Computed values

Task: estimate the DFT (LDA) result for CsInO2 (space group P6_3/mmc).
Answer: mean atomic volume 16 Å3/atom

Q: What does revPBE give for a 2D form of NbSn2STe4Se?
A: The work function is 4.7 eV.

Q: What does HSE06@PBE give for CsLiZnF4 (space group P4/mmm)?
A: The calculated E_gap is 6.3 eV.

Q: What does PW91 give for a sheet of TaWS4?
A: The DOS within ~0.2 eV of E_F is 0.403 states/eV per atom.

Task: estimate the HSE06@PBE result for Cd4SbB3O10 (space group Cm) (-2% biaxial strain in the (010) plane).
Answer: calculated E_gap 2.8 eV

Task: estimate the DFT (PBE) result for BaSnN2C2S2Cl2 (space group Pm) (under biaxial strain of -0.8% in the (001) plane) (remark: doubtful).
Answer: hole effective mass (harmonic mean over directions) 0.927 m0

Task: estimate the DFT (r2SCAN) result for Sn3Si3N8 (space group R3).
Answer: mean atomic volume 12 Å3/atom

Task: estimate the HSE06@PBE result for SrAl2ZrO6 (space group R32) (at 4 GPa).
Answer: calculated E_gap 5.6 eV

Q: What does SCAN give for ordered Si0.5Ge0.5 (space group P6_3/mmc)?
A: The mean Fermi speed is 12.05 10⁵ m/s and the energy relative to the Cm phase is 427.0 meV atom⁻¹.

In the lab, Mn3Ga (D0_22, I4/mmm) shows an ordered moment of 3.29 μB (for Mn, 2b site, total magnitude, tilted 21 deg from c-axis, neutron diffraction).
Q: What does DFT (PBE) give for Mn3Ga (space group Pm)?
A: The DOS within ~0.2 eV of E_F is 0.880 states/eV per atom and the highest spin magnetic moment among all atomic sites is 2.329 μB.

Q: What does DFT (PBEsol) give for Co5Ni3SiGe3 (space group P3m1) (at 12 GPa)?
A: The unit-cell edge length a is 3.874 Å, the c-axis lattice parameter is 9.706 Å, the density is 9.432 g/cm^3, the mean nearest-neighbour distance is 2.292 Å, the d_min(Si–first shell) is 2.241 Å and the maximum first-shell bond length around silicon is 2.559 Å.

Q: What does DFT (LDA) give for cubic perovskite NaSbO3?
A: The bulk elastic modulus is 170 GPa.

Q: What does DFT (PBEsol) give for Al4As3Sb (space group Pmm2) (-0.8% biaxial strain in the (100) plane)?
A: The calculated E_gap is 0.8 eV.

Task: estimate the PBE+U result for BaCaV2O7 (space group Immm).
Answer: ΔH_f -2.8 eV atom⁻¹

Task: estimate the DFT (PBE) result for CrNbN2 (space group P-6m2) (spins ferromagnetic).
Answer: DOS within ~0.4 eV of E_F 0.589 states/eV per atom, spin polarization near the Fermi level 43.72 % and highest spin magnetic moment among all atomic sites 0.641 μB

Q: What does GFN1-xTB (tight binding) give for GaB3N2P2 (space group Pmm2) (remark: doubtful: it relaxed to a cell whose proportions differ from the given one's by over 8%)?
A: The calculated E_g (direct) is 0.306 eV.

Experiment gives GaAs (F-43m) an electron mass of 0.067 m_e (cubic, 300 K).
Task: estimate the mBJ result for GaAs.
Answer: electron effective mass 0.07 m0

Task: estimate the DFT (PBE) result for MgZnW2O8 (space group P2) (at 8 GPa).
Answer: mean atomic volume 11 Å3/atom

In experiments on HgTe (zinc blende, F-43m), the highest zone-centre phonon is 116 cm⁻¹ (film, 1.5 K, resonant Raman scattering).
Task: estimate the PBE+D3 result for HgTe (space group P3_221) (remark: without LO-TO splitting).
Answer: highest-frequency Γ mode without LO–TO splitting 172 cm-1

Q: What does DFT (PBEsol) give for Ge2SiN4 (space group Cc) (at 16 GPa)?
A: The unit-cell edge length a is 6.577 Å, the length of lattice vector b is 9.250 Å, the c-axis lattice parameter is 5.660 Å, the density is 5.428 g/cm^3, the mean nearest-neighbour distance is 1.752 Å and the d_min(Ge–first shell) is 1.792 Å.

Experimentally, unstrained Sc2O3 (cubic, Ia-3) has a band gap of 6.0 eV.
Task: estimate the DFT (PBEsol) result for Sc2O3 (space group R3m) (+1.2% axial strain in the [11-20] direction).
Answer: calculated E_g (direct) 3.526 eV

Task: estimate the SCAN result for W2Si3Ge (space group Amm2) (remark: doubtful).
Answer: DOS within ~0.2 eV of E_F 0.073 states/eV per atom

Q: What does DFT (r2SCAN) give for ordered Ge0.5Si0.5O2 (space group Cmmm) (+1% axial strain in the [100] direction)?
A: The calculated E_g (direct) is 3.915 eV.

Task: estimate the MACE-MPA-0 (machine-learned potential) result for ordered Si0.5Sn0.5 (space group R3m) (-2.25% axial strain in the [11-20] direction).
Answer: mean atomic volume 27 Å3/atom

Q: What does r2SCAN+rVV10 give for GeSb2S4 (space group R3m) (-0.5% axial strain in the [0001] direction)?
A: The mean transverse normal strain is 0.076 %.

Q: What does DFT (PBE) give for InAlO3 (space group Pm-3m)?
A: The DOS within ~0.2 eV of E_F is 0.243 states/eV per atom.

Task: estimate the DFT (PBE) result for GeTi3O8 (space group P-4m2) (on the lattice of HfTi3O8).
Answer: static dielectric constant 109

In the lab, Ge0.25Si0.75 (diamond-type random alloy, Fd-3m) shows a highest zone-centre phonon of 502 cm⁻¹ (film, 300 K, Raman scattering).
Q: What does GFN1-xTB (tight binding) give for ordered Ge0.25Si0.75 (space group P2_1/m) (at 4.5 GPa) (remark: without LO-TO splitting)?
A: The highest-frequency Γ mode without LO–TO splitting is 483 cm-1.

Q: What does PET-OMat-S (machine-learned potential) give for Cu3PSb (space group P-6m2) (at 5 GPa)?
A: The mean atomic volume is 18 Å3/atom.

Q: What does MACE-MPA-0 (machine-learned potential) give for Pb2SnS2Se (space group I4mm)?
A: The mean atomic volume is 28 Å3/atom.

Q: What does PET-OMat-S (machine-learned potential) give for HgCd5Se2Te4 (space group P3m1)?
A: The G_Hill is 13.43 GPa, the polycrystalline Young's modulus (Hill) is 35.90 GPa, the elastic tensor component C11 is 55.05 GPa, the elastic tensor component C12 is 29.73 GPa, the elastic tensor component C13 is 23.82 GPa and the elastic tensor component C33 is 63.85 GPa.

Q: What does DFT (LDA) give for Fe5Co3 (space group Im-3m)?
A: The DOS within ~0.2 eV of E_F is 0.681 states/eV per atom, the spin polarization near the Fermi level is -36.40 % and the highest spin magnetic moment among all atomic sites is 2.601 μB.